Calculated properties

- ZrSiC2 (space group P3m1), uniaxial [1-100] strain of +3%: PBE (remark: doubtful) static dielectric constant ε0 22.2
- AsI3 (space group P-31m): PBE+D3(BJ) static dielectric constant ε0 21.7 [observed: AsI3 (D0_5, trigonal, R-3): static permittivity 5.4 (at 375 MHz)]
- Ga2PAs (space group P3m1), on the lattice of Al2PAs: PBEsol (remark: doubtful) static dielectric constant ε0 13.8
- zinc blende AlSb, (111)-plane biaxial strain: +2.4%, cell clamped out of plane: PBEsol (remark: doubtful) static dielectric constant ε0 14.2 [observed: unstrained AlSb (zincblende, F-43m): static permittivity 11]
- GeSi2O6 (space group C2): PBEsol static dielectric constant ε0 5.2
- GaIn2P3 (space group Cm): PBE (remark: doubtful) static dielectric constant ε0 13.8
- AlN (space group F-43m), +1% uniaxial strain along [001]: r2SCAN static dielectric constant ε0 8.1 [observed: AlN (F-43m): static permittivity 8.07 (film, from the ellipsometric dielectric function)]
- CaF2 (space group P42/mnm): PBE+U static dielectric constant ε0 6.6 [observed: CaF2 (fluorite, Fm-3m): static permittivity 6.8 (298 K, colourless)]
- TiSiC2 (space group P63mc): PBE (remark: doubtful) static dielectric constant ε0 19.4
- β-Si3N4: PBEsol static dielectric constant ε0 8.2 [observed: static permittivity 7.9 (ceramic, hot-pressed, at 10 GHz)]
- SnZnO3 (space group R32), initial space group R3: PBEsol (remark: doubtful) static dielectric constant ε0 14.9
- HgCs2S2 (space group Pbam): PBEsol static dielectric constant ε0 7.5
- CuAu-ordered Ga0.5Al0.5N, -1.5% equibiaxial strain in (110): PBE static dielectric constant ε0 9.4
- hexagonal ZnS: r2SCAN+D4 static dielectric constant ε0 8.3 [observed: ZnS (phase not stated): static permittivity 8.32 (298 K, component 11, clamped, at 10 kHz)]
- ZnTe (space group F-43m), +0.5% biaxial strain in the (110) plane: PBEsol (remark: doubtful) static dielectric constant ε0 11.6 [observed: unstrained ZnTe (cubic, F-43m): static permittivity 9.7 (298 K)]
- double perovskite MoZnBa2O6, pressure: 12 GPa: PBE (remark: doubtful) static dielectric constant ε0 25.7
- sellaite (MgF2): r2SCAN+D3(BJ) static dielectric constant ε0 5.1 [observed: static permittivity 5.5]
- ZnBeS2 (space group P3m1): PBEsol static dielectric constant ε0 8.1
- ordered Sn0.25Ge0.75O2 (space group P2), uniaxial [001] strain of -2%: PBEsol static dielectric constant ε0 14.8
- hexagonal CdS, -2.4% strain along the [11-20] axis, no transverse cell relaxation: PBEsol (remark: doubtful) static dielectric constant ε0 9.3 [observed: unstrained CdS (P63mc): static permittivity 9.02 (single crystal, 300 K, component for shear acoustic mode)]
- LiC (space group Immm): PBE static dielectric constant ε0 6.4
- ordered Ge0.5Si0.5O2 (space group Cmmm), -1% equibiaxial strain in (100): PBE static dielectric constant ε0 12.7
- MgZnO2 (space group R-3m): PBEsol static dielectric constant ε0 16.2
- InGa2P3 (space group P3m1): PBEsol (remark: doubtful) static dielectric constant ε0 13.6